Computed values

Gd2LuGaO6 (space group Cmc21) was studied in r2SCAN, where its site magnetic moment (max.) equals 6.83 μB, its magnetisation μ$_{0M}$ equals 0.00 T and its energy advantage of parallel spin alignment over the best alternative arrangement equals -1 meV per magnetic atom. LaYNiMnO6 (space group R3) was studied in r2SCAN, where its site magnetic moment (max.) equals 2.62 μB, its magnetisation μ$_{0M}$ equals 0.52 T and its energy advantage of parallel spin alignment over the best alternative arrangement equals 1 meV per magnetic atom. Within r2SCAN, CmPtAl (space group Pnma) is found to have a site magnetic moment (max.) of 6.81 μB, a magnetisation μ$_{0M}$ of 0.00 T, an absolute value of the spin polarization at E$_{F}$ of 0.0 % and an energy advantage of parallel spin alignment over the best alternative arrangement of -6 meV per magnetic atom. Sm4YbNi2B6 (space group R-3m) was studied in r2SCAN (remark: 4f moments left out; the magnetic order is undecided), where its site magnetic moment (max.) equals 0.18 μB, its magnetisation μ$_{0M}$ equals 0.01 T, its absolute value of the spin polarization at E$_{F}$ equals 25 % and its energy advantage of parallel spin alignment over the best alternative arrangement equals 0.0 meV per magnetic atom. Cd1 Ni4 O8 (space group R$\bar{3}$m) was studied in r2SCAN+U, where its site magnetic moment (max.) equals 1.67 μB, its magnetisation μ$_{0M}$ equals 0.00 T and its energy advantage of parallel spin alignment over the best alternative arrangement equals -11 meV per magnetic atom. Cl6 Mn2 V1 (space group P$\bar{3}$1m) was studied in PBE, where its site magnetic moment (max.) equals 4.32 μB, its magnetisation μ$_{0M}$ equals 0.35 T and its energy advantage of parallel spin alignment over the best alternative arrangement equals -59 meV per magnetic atom. Within r2SCAN, B2 Co3 Tb1 (space group P6/mmm) (remark: 4f moments left out) is found to have a site magnetic moment (max.) of 0.62 μB, a magnetisation μ$_{0M}$ of 0.00 T, an absolute value of the spin polarization at E$_{F}$ of 0.0 % and an energy advantage of parallel spin alignment over the best alternative arrangement of -17 meV per magnetic atom. When it is measured, the ordered moment is 5.4 μB (for Tb, neutron scattering) and the saturation moment per atom is 1.15 μB. Within r2SCAN, Ba1 Co1 F4 (space group I$\bar{4}$2m) is found to have a site magnetic moment (max.) of 2.48 μB, a magnetisation μ$_{0M}$ of 0.00 T and an energy advantage of parallel spin alignment over the best alternative arrangement of -2 meV per magnetic atom. Measurements on Ba1 Co1 F4 (phase not stated) find an ordered moment of 3.4 μB (for Co, 4.7 K, neutron diffraction). Within r2SCAN+U, As1 Ni1 O5 V1 (space group C2/c) (remark: the magnetic order is undecided) is found to have a site magnetic moment (max.) of 1.71 μB, a magnetisation μ$_{0M}$ of 0.50 T and an energy advantage of parallel spin alignment over the best alternative arrangement of 0.0 meV per magnetic atom. Within r2SCAN+rVV10, MgMnSbF7 (space group P1) is found to have a site magnetic moment (max.) of 4.15 μB, a magnetisation μ$_{0M}$ of 0.00 T and an energy advantage of parallel spin alignment over the best alternative arrangement of -0.7 meV per magnetic atom. Within r2SCAN+U, Ni1 O5 Si1 V1 (space group Cc) is found to have a site magnetic moment (max.) of 1.70 μB, a magnetisation μ$_{0M}$ of 0.40 T and an energy advantage of parallel spin alignment over the best alternative arrangement of 3 meV per magnetic atom. K2 O9 V4 (space group P$\bar{1}$) was studied in r2SCAN+U, where its site magnetic moment (max.) equals 0.68 μB, its magnetisation μ$_{0M}$ equals 0.00 T and its energy advantage of parallel spin alignment over the best alternative arrangement equals -13 meV per magnetic atom. Lu6 Mn1 Sb2 (space group P$\bar{6}$2m) was studied in r2SCAN, where its site magnetic moment (max.) equals 3.37 μB, its magnetisation μ$_{0M}$ equals 0.03 T, its absolute value of the spin polarization at E$_{F}$ equals 36 % and its energy advantage of parallel spin alignment over the best alternative arrangement equals 27 meV per magnetic atom. Within r2SCAN, Cs7 I6 (space group R$\bar{3}$) is found to have a site magnetic moment (max.) of 0.02 μB. Mn4 Sb1 V3 (space group Im$\bar{3}$m) was studied in r2SCAN, where its site magnetic moment (max.) equals 3.43 μB, its magnetisation μ$_{0M}$ equals 0.58 T and its absolute value of the spin polarization at E$_{F}$ equals 91 %. Within r2SCAN, Ag1 Cs2 Cu1 F5 (space group I4mm) is found to have a site magnetic moment (max.) of 0.72 μB, a magnetisation μ$_{0M}$ of 0.00 T and an energy advantage of parallel spin alignment over the best alternative arrangement of -13 meV per magnetic atom. Cl2 H1 K1 Mn1 (space group P4/mmm) was studied in r2SCAN+rVV10, where its site magnetic moment (max.) equals 3.76 μB, its magnetisation μ$_{0M}$ equals 0.00 T and its energy advantage of parallel spin alignment over the best alternative arrangement equals -81.5 meV per magnetic atom. Au4 Gd1 Si2 (space group Cmmm) was studied in PBE, where its site magnetic moment (max.) equals 6.93 μB, its magnetisation μ$_{0M}$ equals 0.00 T, its absolute value of the spin polarization at E$_{F}$ equals 0.0 % and its energy advantage of parallel spin alignment over the best alternative arrangement equals -3 meV per magnetic atom. F4 Fe1 Na2 (space group Pbam) was studied in r2SCAN+U (remark: the magnetic order is undecided), where its site magnetic moment (max.) equals 3.44 μB, its magnetisation μ$_{0M}$ equals 0.54 T and its energy advantage of parallel spin alignment over the best alternative arrangement equals 0.0 meV per magnetic atom. Nb7 Se1 Ti2 (space group C2/m) was studied in r2SCAN, where its site magnetic moment (max.) equals 0.40 μB, its magnetisation μ$_{0M}$ equals 0.05 T, its absolute value of the spin polarization at E$_{F}$ equals 4 % and its energy advantage of parallel spin alignment over the best alternative arrangement equals 2 meV per magnetic atom. Within r2SCAN, CeNiPd8 (space group P4/m) is found to have a site magnetic moment (max.) of 1.12 μB, a magnetisation μ$_{0M}$ of 0.09 T and an absolute value of the spin polarization at E$_{F}$ of 47 %. Mn1 O4 Pt1 (space group I4$_{1}$md) was studied in r2SCAN+U, where its site magnetic moment (max.) equals 2.54 μB, its magnetisation μ$_{0M}$ equals 0.00 T and its energy advantage of parallel spin alignment over the best alternative arrangement equals -18 meV per magnetic atom. Within PBE, La2 Ni1 O6 Ti1 (space group P2$_{1}$/m) is found to have a site magnetic moment (max.) of 1.46 μB, a magnetisation μ$_{0M}$ of 0.00 T and an energy advantage of parallel spin alignment over the best alternative arrangement of -79 meV per magnetic atom. As measured, La2 Ni1 O6 Ti1 (P21/c) has an ordered moment of 2.05 μB (for Ni, 1.5 K, neutron powder diffraction). Li2CuO2 (space group Immm) was studied in PBE, where its site magnetic moment (max.) equals 0.55 μB, its magnetisation μ$_{0M}$ equals 0.00 T and its energy advantage of parallel spin alignment over the best alternative arrangement equals -16 meV per magnetic atom. When it is measured, the ordered moment is 0.96 μB (for Cu, with the whole moment ascribed to copper, at 1.5 K, by neutron diffraction, on a powder) and the saturation moment per atom is 0.198 μB (single crystal, in a saturating field, 1.45 K, pulsed-field magnetization to 60 T). Within r2SCAN+U, Ni1 O6 Rh1 Sr2 (space group I4/m) is found to have a site magnetic moment (max.) of 1.69 μB. Co2 Fe4 Ir1 Ni1 (space group P4/mmm) was studied in r2SCAN, where its site magnetic moment (max.) equals 3.23 μB, its magnetisation μ$_{0M}$ equals 2.16 T, its absolute value of the spin polarization at E$_{F}$ equals 70 % and its energy advantage of parallel spin alignment over the best alternative arrangement equals 34 meV per magnetic atom. Within r2SCAN+U, Ca1 Ni1 O6 Se2 (space group P2$_{1}$/c) (remark: the magnetic order is undecided) is found to have a site magnetic moment (max.) of 1.73 μB, a magnetisation μ$_{0M}$ of 0.19 T and an energy advantage of parallel spin alignment over the best alternative arrangement of 0.5 meV per magnetic atom. Within r2SCAN+U, Ni1 O3 Tc1 (space group R$\bar{3}$) (remark: the magnetic order is undecided) is found to have a site magnetic moment (max.) of 1.64 μB, a magnetisation μ$_{0M}$ of 0.00 T and an energy advantage of parallel spin alignment over the best alternative arrangement of -175.2 meV per magnetic atom. Within r2SCAN+rVV10, Mn1 Rb1 Sb1 Se3 (space group Cmc2$_{1}$) is found to have a site magnetic moment (max.) of 4.19 μB, a magnetisation μ$_{0M}$ of 0.00 T and an energy advantage of parallel spin alignment over the best alternative arrangement of -52 meV per magnetic atom. Br4 Cr1 Mn1 (space group P2$_{1}$2$_{1}$2) was studied in r2SCAN+U+rVV10, where its site magnetic moment (max.) equals 4.50 μB, its magnetisation μ$_{0M}$ equals 0.00 T and its energy advantage of parallel spin alignment over the best alternative arrangement equals -15 meV per magnetic atom. Within r2SCAN, Hg1 Zr1 (space group P4/mmm) (remark: the magnetic order is undecided) is found to have a site magnetic moment (max.) of 0.50 μB and an absolute value of the spin polarization at E$_{F}$ of 16 %. Within r2SCAN, CsTi2Te3 (space group Cmcm) is found to have a site magnetic moment (max.) of 1.09 μB, a magnetisation μ$_{0M}$ of 0.05 T and an energy advantage of parallel spin alignment over the best alternative arrangement of 1.7 meV per magnetic atom.